When MgCdO2 (magnesium cadmium oxide) (P4/mmm) is calculated with MACE-MPA-0 (machine-learned potential), the atomic volume is 12.0 A^3/atom.
We ran PBE on cubic TiBaO3 and found that its atomic volume is 13.1 A^3/atom. In experiments on TiBaO3 (Pm-3m), the volume is 12.86 Å³/atom (diffraction).